rigid-ion Morse (force field) gives TiO2 (space group P3_221, No. 154) a volume of 19.2 Å³/atom. Experimentally, TiO2 (P42/mnm) has a volume of 10.39 Å³/atom (300 K, diffraction). PBE predicts that LuS (space group Fm-3m, No. 225) (in the YS lattice) has a bulk modulus of 72 GPa.